Calculated properties

formula, symmetry, case, method, theoretical band gap [eV], experiment
tetragonal MoO₅V, P4/n, on the r2SCAN+U+rVV10 structure, hybrid DFT (HSE06), 3.17, "optical gap 0.9 eV (direct allowed plot, lower of two edges, photoacoustic spectroscopy)"
orthorhombic Ag₂O₄W, Pnn2, -, PBE0, 4.08, "optical gap 3.22 eV (at an unstated temperature, on a commercial sample)"
orthorhombic I₃PbTl, Cmcm, on the r2SCAN+rVV10 structure, LC-ωPBE, 6.99, band gap 2.3 eV (indirect)
monoclinic B₃Cd₄LuO₁₀, Cm, on the r2SCAN structure, hybrid DFT (HSE06), 3.73, -